Pb3Sn [P63/m] by isotropic Eliashberg theory in PBEsol (remark: relaxed again into space group P6_3/mmc) → isotropic Eliashberg T_c 5.5 K
HfAs2S2 [R-3m], temperature: 300 by HSE06+D3 (remark: without scattering by electrons) → lattice thermal conductivity (LTC) along the highest-LTC direction, HSE06-BTE, 300 K 26.63 W m⁻¹ K⁻¹, average isotopically pure lattice thermal conductivity at 300 K (BTE, HSE06) 18.24 W m⁻¹ K⁻¹, 300 K lattice thermal conductivity (LTC) along a from the Peierls–Boltzmann equation using HSE06 26.63 W m⁻¹ K⁻¹, κ_L along b at 300 K (BTE, HSE06) 26.63 W m⁻¹ K⁻¹, lattice thermal conductivity along the c axis at 300 K (BTE, HSE06) 1.27 W m⁻¹ K⁻¹
SrAgAs [P63/mmc], (10-12) surface by r²SCAN+rVV10 → specific surface energy 0.9 J m-2
InNbO3 [R-3] by HSE06+D3 → maximum phonon frequency ω_max at Γ (HSE06, no NAC) 784 1/cm, dS/dΩ of the strongest Raman line with ω > 50 cm⁻¹ (HSE06) 8560.0 10⁻⁹ per cm and steradian, area of the most intense Raman band as a percentage of the total spectral area (HSE06) 45 %, HSE06 Raman efficiency summed over all non-longitudinal modes above 50 cm⁻¹ 18840.7 10⁻⁹ per cm and steradian, wavenumber of the most intense Raman band calculated with HSE06 66 1/cm
ScSbS3 (11-20) [R3c] by DFT (r2SCAN) → specific surface energy 0.4 J m-2
Sc2PdB3C3Bi [P3] by DFT (r2SCAN) → shear modulus 67 GPa, E 168 GPa
Cu2SnSe2Br2 [R-3m] by DFT (r2SCAN) → calculated energy band gap 0.0 eV
NaFeS2 (001) [I-42d] by DFT (r2SCAN) (remark: perhaps lowered by a distortion) → specific surface energy 0.7 J m-2
PbSn2O6 (310) [Pbcn] by DFT (r2SCAN) → specific surface energy 1.3 J m-2
Ti4C3O [Pm-3m] by DFT (r2SCAN) → magnetization M 0.0 μB/atom
MnTiVO4 [P4122] by r²SCAN+U → magnetization M 0.0 μB/atom
LiAuZn2 (311) [Fm-3m] by DFT (r2SCAN) → work function 3.9 eV
Mg2ScS3 (10-18) [P63/mmc] by r²SCAN+rVV10 → specific surface energy 1.0 J m-2
Rh3PbGe2 [P6/mmm] by DFT (r2SCAN) → bulk elastic modulus 159 GPa
Rb4CuCdSnSb [Pmma] by hybrid DFT (HSE06) → calculated minimum direct band gap 0.74 eV, calculated band gap in the presence of spin-orbit coupling 0.75 eV
AgScS2 [R-3m] by hybrid DFT (HSE06) → formation enthalpy -1.4 eV per atom
AgTe2 [Pa-3] by r²SCAN+rVV10 → formation enthalpy 0.0 eV per atom
ZnAlAsSe [Pmm2] by r²SCAN+rVV10 → volume per atom 23 A^3/atom
Na5Mn2AlF12 [P-1] by HSE06, on the structure from r²SCAN+U, of the electrons alone, at long wavelengths → refr. index 1.396, linear birefringence 0.010
Ga2GeTe2 [R3m], temperature: 600, bands: hse06, carriers: electrons, doping: 19 by perturbation theory (r²SCAN) → clamped-ion permittivity ε_∞ used for AMSET transport calculations 9.6
Lu2CN [P4/mmm] by DFT (r2SCAN) → formation enthalpy -1.1 eV per atom
ZrSn2O6 [Pnnm] by DFT (r2SCAN) → shear modulus 98 GPa, E 255 GPa
SrCa3Al2Ge2O12 [P-4m2] by r²SCAN+rVV10 → intraband plasma frequency for a-axis polarisation 2.54 eV, intraband plasma frequency for b-axis polarisation 2.54 eV, c-axis plasma energy ħω_p 2.50 eV, largest principal value of the plasma frequency tensor 2.54 eV
SiOS [I-43m] by DFT (r2SCAN) → volume per atom 25 A^3/atom
Tl2Ta3NbO11 [C2/c] by G0W0 from r²SCAN → calculated difference between the direct and fundamental G0W0 band gaps without excitonic effects 0.07 eV
ZrNb2C3 [I4/mmm] by DFT (r2SCAN) → magnetization M 0.0 μB/atom
Ca2AgO3 [P-1] by DFT (r2SCAN) → volume per atom 14 A^3/atom
CsK2Na3Mo6O12 [P-3m1] by r²SCAN+U → mass density 5.50 g/cc, decomposition energy (negative if stable) 52 meV per atom
CsNbWTe4 [Pbcm] by hybrid DFT (HSE06) → magnetization M 0.0 μB/atom
Ta5NiGa3 [P63/mcm] by DFT (r2SCAN) → volume per atom 16 A^3/atom
ZnAl2SiN4 [P-42m] by DFT (r2SCAN) → mass density 4.11 g/cc, decomposition energy (negative if stable) 67 meV per atom, cohesive energy E_c 5.30 eV per atom
Sc3RuC4 [Immm] by DFT (r2SCAN) → volume per atom 12 A^3/atom; vs experimental value: volume = 11.51 Å³/atom (293 K, diffraction)